the lanthanum indium germanide La2InGe [Amm2] was studied in DFT-r2SCAN, where its DOS within ~0.2 eV of EF equals 0.941 states/eV per atom and its average Fermi velocity equals 2.384 10⁵ m/s. Within DFT-HSE06, wurtzite-stannite CdGeLi2S4 is found to have a unit-cell edge length a of 7.778 angstrom, a cell length b of 6.864 angstrom, a c-axis lattice parameter of 6.405 angstrom, a calculated density of 3.178 g/cm³, a ⟨dNN⟩ of 2.302 angstrom and a minimum atomic pair distance r_min of 2.216 angstrom. Experimentally, CdGeLi2S4 (Pmn21) has a = 7.737, b = 6.85, c = 6.369 Å (single crystal, 295 K, single-crystal X-ray diffraction, on the paper's own axes). Within r²SCAN-L, the neutral point defect H_i in tungsten molybdenum vanadium selenide WMo2VSe8 [Pmm2] (24-atom simulation cell, with respect to the elemental phases) (remark: doubtful: it includes the strain energy of another functional's geometry) is found to have a defect formation energy of -0.14 eV. Within DFT-HSE06, the neutral point defect V_Sn (site 4 of 5) in Au4AgCu2Sn5 intermetallic [P3m1] (36-atom simulation cell, with respect to the elemental phases) (remark: doubtful: it includes the strain energy of another functional's geometry) is found to have a defect formation energy of 0.92 eV. The point defect In_Pb (site 3 of 3) in lead titanium tin oxide Pb3TiSn2O9 [P3m1] (1 in every 6 substituted) was studied in HSEsol (remark: doubtful: the moment doesn't fit the electron count, so bands are partly filled on this k-mesh), where its calculated largest energy gap near the Fermi level equals 0.606 eV, its calculated gap between the highest occupied and lowest unoccupied levels equals 0.000 eV, its total spin magnetic moment of the cell equals 0.778 μB and its maximum spin magnetic moment on a single atom equals 0.381 μB. Fe substituting for Ti in Sn2TiO4 [P42/mbc] (1 in 4) was studied in DFT-HSE06, where its calculated largest energy gap near the Fermi level equals 1.293 eV, its calculated gap between the highest occupied and lowest unoccupied levels equals 0.000 eV, its total spin magnetic moment of the cell equals 6 μB and its maximum spin magnetic moment on a single atom equals 4.153 μB. As measured, undoped Sn2TiO4 (P42/mbc) has a band gap of 1.5 eV (powder, surface photovoltage spectroscopy). Within r²SCAN+rVV10, the neutral point defect V_S (site 1 of 6) in Bi2Ge3S6 [R3m] (33-atom simulation cell, with respect to the elemental phases) is found to have a defect formation energy of 1.92 eV. The (11-20) facet of indium bismuth selenide InBiSe2 [R3m] (6.3 Å slab) was studied in HLE17, where its electron affinity equals 4.55 eV. Within PET-OMat-S (machine-learned potential), the copper chromium tin selenide CuCrSnSe4 [Imma] is found to have an atomic volume of 22.5 Å3/atom. Within DFT-PBEsol, the (010) facet of AsIn2P [Cm] (10.6 Å slab) is found to have a calculated band gap of 0.87 eV. Within HSE06+D3(BJ), the point defect Cl_S (site 1 of 3) in HfS4Se4Sn3 [P1] (1 in every 12 substituted) is found to have a substitution energy E_sub of -0.48 eV. Within HSE03, Ca2CuFeO3Se [P4/nmm] is found to have a magnetic moment per atom of 0.62 Bohr magnetons per atom.